Calculated properties

When sodium stannite in C2/m, no. 12 is calculated with GGA-PBE, the magnetic moment is 0.00 μB/atom.

We ran HSE on RbTlGeO4 in I-4, no. 82 and found that its volume is 19.0 Å³/atom.

When the Nb-V-Mo-Fe compound Nb2V3MoFe3 in Imma, no. 74 is calculated with r²SCAN, the volume is 13.9 Å³/atom.

When half-Heusler VNiSb is calculated with r2SCAN+rVV10, the magnetic moment is 0.67 μB/atom.

We ran r²SCAN on Mg7Au in C2/m and found that its formation energy is -0.15 eV/atom.

We ran r²SCAN on the Rb-K-Au compound Rb2KAu7 in Cmmm, no. 65 and found that its formation energy is -0.32 eV/atom.

When YbMo6S8 in P-1 is calculated with r²SCAN, the volume is 20.0 Å³/atom. Experiment gives YbMo6S8 (R-3) a volume of 18.36 Å³/atom (diffraction).

We ran r2SCAN+U+rVV10 on TlFeCl3F in Amm2, no. 38 and found that its formation energy is -1.42 eV/atom.

When cesium nickel arsenide (Cs2NiAs2) in Cmcm, no. 63 is calculated with r²SCAN (remark: the magnetic order is undecided), the largest atomic moment is 0.29 μB, the magnetisation is 0.00 T, the size of the spin polarisation at Fermi level is 0.0 % and the lead of parallel spins over the best other order is -2 meV per magnetic atom.

When KPbO(BO3) in P2_1/m, no. 11 is calculated with DD-r2SCANH with spin-orbit coupling, the excess of the least direct gap over the band gap by DD-r2SCANH is 0.13 eV.

We ran r²SCAN on strontium cobalt hydride (SrCo2H6) in Fd-3m, no. 227 and found that its volume is 8.0 Å³/atom.

When ScSI in P3m1, no. 156 is calculated with r2SCAN+D4, the density is 4.01 g/cm³ and the energy above competing phases is 76 meV/atom.

We ran r2SCAN+U on sodium cobalt oxide (Na2Co2O5) in Ccc2, no. 37 and found that its density is 2.81 g/cm³.

We ran r²SCAN on lithium copper iron sulfide (LiCuFe2S4) in Pc, no. 7 and found that its largest atomic moment is 3.40 μB, its magnetisation is 0.00 T and its lead of parallel spins over the best other order is -471.6 meV per magnetic atom.

When rubidium silver phosphide (Rb3Ag3P2) in R-3m, no. 166 is calculated with HSE, the magnetic moment is 0.00 μB/atom.

We ran r2SCAN+rVV10 on KSi2O4Cl in R-3m and found that its bulk modulus is 39 GPa.

When orthorhombic CaTiO3 in Pnma is calculated with DD-r2SCANH, the computed band gap is 4.32 eV. Experiment gives it a band gap of 3.4 eV.

When A-site-ordered perovskite LaCu3Fe4O12 is calculated with r2SCAN+U, the computed least direct gap is 1.04 eV.

When the Sm-Bi compound SmBi3 in P6_3/mmc, no. 194 is calculated with r2SCAN+rVV10 (remark: 4f levels left out), the computed band gap is 0.00 eV.

We ran r²SCAN on Ba5(O2)4(OH)2 in P1 and found that its shear modulus is 32 GPa and its Young's modulus is 81.3 GPa.

We ran the Bethe-Salpeter equation (on r2SCAN's bands) on PbSO4 in I-42m (gap: HSE06) and found that its binding energy of the lowest singlet exciton by the Bethe-Salpeter equation is 0.721 eV, its height of the first bright exciton above the lowest singlet is 0.000 meV, its total oscillator strength of the first bright exciton is 8.68 per nm³, its best-polarised oscillator strength of the first bright exciton is 13.0 per nm³ and its height of the lowest singlet exciton above the lowest triplet is 364.8 meV.

We ran r2SCAN+rVV10 on chromium(III) oxyhydroxide in P2_13, no. 198 and found that its formation energy is -1.89 eV/atom. When CrO(OH) (phase not stated) is measured, the formation enthalpy is -1.95 eV/atom (298 K).

When lithium nickel copper boride (LiNi2CuB2) in P6_222, no. 180 is calculated with GGA-PBEsol, the formation energy is -0.30 eV/atom.

When potassium thallium bromide (KTlBr2) in P4/mmm, no. 123 is calculated with PBEsol's bands and phonons, by Fröhlich's formula, the Fröhlich coupling α of the more strongly coupled carrier is 4.2.

We ran r2SCAN+D4 on Ti6O3Te4I2 in Immm, no. 71 and found that its density is 5.24 g/cm³, its energy above competing phases is 20 meV/atom and its states at Fermi level is 0.11 per eV per atom.

We ran r²SCAN on filled skutterudite YFe4P12 and found that its density is 4.87 g/cm³, its energy above competing phases is 31 meV/atom, its cohesive energy is 4.27 eV/atom and its states at Fermi level is 0.37 per eV per atom.

We ran HSE on thallium vanadium selenide (Tl3VSe4) in I-43m, no. 217 and found that its computed band gap is 2.30 eV.

When the Y-Au compound YAu8 in I4/mmm, no. 139 is calculated with r²SCAN, the formation energy is -0.29 eV/atom.

When SiI2F2 in P2_1/m, no. 11 is calculated with r2SCAN+D4, the formation energy is -1.85 eV/atom.

When ordered MnTe0.75S0.25 in Cmcm, no. 63 is calculated with HSE, the computed band gap is 1.47 eV.

We ran r²SCAN on K2CuCd2O2(CO3)2 in Cmce, no. 64 and found that its computed band gap is 0.66 eV.

When RbAu4Ge4 in I4/m is calculated with r²SCAN, the volume is 23.1 Å³/atom.